{"compound": "ordered W0.5Mo0.5O3", "space_group": "Cmm2", "method": "DFT-PBE", "lowest optical phonon at the zone centre (negative if imaginary) [cm⁻¹]": 25.75}
{"compound": "Mo2S4Se2W", "space_group": "P3m1", "system": "ε_[1-100] = +1.5%, uniaxial", "method": "DFT-PBE", "mean electron effective mass [m_e]": 0.61}
{"compound": "CoRu", "space_group": "P4/mmm", "method": "DFT-PBE", "calculated band gap [eV]": 0.00}
{"compound": "MoPt2-type VPt2", "space_group": "Immm", "system": "+1.2% biaxial strain in the (100) plane", "method": "DFT-PBE", "volume [Å³/atom]": 15.0, "expt.": "unstrained VPt2 (Immm): volume = 14.39 Å³/atom (diffraction)"}
{"compound": "ordered Ge0.75Si0.25", "space_group": "P3m1", "system": "+2.25% shear, axes [0001] and [11-20]", "method": "GFN1-xTB (tight binding)", "lowest optical phonon at the zone centre (negative if imaginary) [cm⁻¹]": 54.35}
{"compound": "Zn2STe", "space_group": "P3m1", "method": "WC", "calculated band gap [eV]": 0.33, "expt.": "ZnS0.5Te0.5 (alloy): band gap = 2.36 eV"}
{"compound": "YAgMnO4", "space_group": "Pbcm", "method": "DFT-r2SCAN", "net magnetic moment [μB/atom]": 0.43}
{"compound": "P2PtSe6Sn", "space_group": "C2", "method": "r2SCAN+rVV10", "hole mass (harmonic mean over directions) [m_e]": 1.887}